1. CdAg2GeS2Se2 [No. 42]: HSE06 atomic volume 24.9 Å³ per atom
2. PtPdCdGe2 [No. 119]: MACE-MPA-0 (machine-learned potential) (remark: doubtful: it relaxed to a cell whose proportions differ from the given one's by over 8%) atomic volume 18.8 Å³ per atom
3. ilmenite-type SnMgO3: PBEsol atomic volume 11.3 Å³ per atom
4. C9H11NS3 [No. 1]: r2SCAN+D3(BJ) atomic volume 11.2 Å³ per atom
5. SnSc6Te4S [No. 12]: HSE06 atomic volume 23.9 Å³ per atom
6. Au4Ni3 [No. 139], -2.4% strain applied along the [100] axis: PET-OMat-S (machine-learned potential) atomic volume 14.8 Å³ per atom
7. HgKBr3 [No. 221]: r2SCAN atomic volume 34.4 Å³ per atom
8. ScCs3F6 [No. 225]: SCAN+rVV10 atomic volume 21.7 Å³ per atom
9. IrTiGe [No. 62]: PBEsol atomic volume 15.0 Å³ per atom
10. InGa4As2Sb3 [No. 44]: PBEsol atomic volume 27.3 Å³ per atom
11. NaCl-type CdTe, biaxially strained by -1.5% in the (111) plane: LAK atomic volume 29.9 Å³ per atom; vs experiment: unstrained CdTe (F-43m): volume = 34.01 Å³/atom (diffraction)
12. W5NbTa2 [No. 69]: PBEsol atomic volume 16.3 Å³ per atom
13. Au7In2Ga2 [C2/m], at 10 GPa: r2SCAN (remark: doubtful: the cell's symmetry or starting geometry may have kept it from a lower structure) atomic volume 18.3 Å³ per atom
14. B8 AlAs, -1% strain applied along the [0001] axis: OFR2 atomic volume 17.9 Å³ per atom; vs experiment: unstrained AlAs (F-43m): volume = 22.67 Å³/atom (diffraction)
15. TiNBr [No. 166], biaxially strained by -0.75% in the (0001) plane: r2SCAN+D3(BJ) atomic volume 15.9 Å³ per atom; vs experiment: unstrained TiNBr (Pmmn): volume = 18.26 Å³/atom (diffraction)
16. W3SnS3Se5 [No. 156]: GFN1-xTB (tight binding) (remark: doubtful: it relaxed to a cell whose proportions differ from the given one's by over 8%) atomic volume 18.0 Å³ per atom
17. Ni7Nb2 [No. 12]: PBEsol atomic volume 11.7 Å³ per atom
18. Fe [No. 225], +1% strain applied along the [111] axis: EAM (force field) atomic volume 12.3 Å³ per atom; vs experiment: unstrained Fe (Fm-3m): volume = 11.58 Å³/atom (diffraction)
19. Ag3RbI6 [No. 65], P = 1.5 GPa: PET-OMAD-S (machine-learned potential) atomic volume 33.4 Å³ per atom
20. PbBa3O4 [No. 65]: r2SCAN atomic volume 20.3 Å³ per atom
21. Ag6TaSb [No. 123]: MACE-MPA-0 (machine-learned potential) atomic volume 18.9 Å³ per atom
22. C4H12F4O2S2Sn2 [No. 2], P = 4.5 GPa: r2SCAN+D3(BJ)-ATM atomic volume 9.5 Å³ per atom; vs experiment: C4H12F4O2S2Sn2 (P-1) at ambient pressure: volume = 11.90 Å³/atom (100 K, diffraction)
23. SnHgAg2Se2Te2 [No. 5]: PBEsol atomic volume 30.0 Å³ per atom
24. MnAsS4 [No. 12], parallel spins: r2SCAN+rVV10 atomic volume 19.2 Å³ per atom
25. chalcopyrite CuBS2, biaxially strained by +1.6% in the (100) plane: PBEsol atomic volume 14.1 Å³ per atom
26. CuW2Ti [No. 99]: LAK (remark: doubtful: the pseudopotential, basis or grid may have caused an error) atomic volume 15.4 Å³ per atom
27. Ti2Se3 [No. 166], -1% strain applied along the [11-20] axis: GFN1-xTB (tight binding) atomic volume 19.9 Å³ per atom
28. Sn2Ag5 [No. 2]: PBEsol atomic volume 18.7 Å³ per atom
29. Ni4Pt4MnFe [No. 99]: HSE06 (remark: not the ground state) atomic volume 13.6 Å³ per atom
30. GeIrF6 [P-3]: r2SCAN atomic volume 13.0 Å³ per atom
31. NbS3-I [No. 2], biaxially strained by -1.6% in the (001) plane: r2SCAN+D3(BJ) atomic volume 18.6 Å³ per atom
32. Hf6CSb [No. 148]: HSE06 atomic volume 20.2 Å³ per atom